Formula; Symmetry; Case; Method; Calculated smallest direct gap [eV]; measured
ZrS2; P21/m; (100) surface, 14.4 Å film; EV93; 1.450; -
AlN; P4_2/mnm, no. 136; -; HSE06; 5.228; AlN (F-43m): smallest direct gap = 5.93 eV (film, spectroscopic ellipsometry)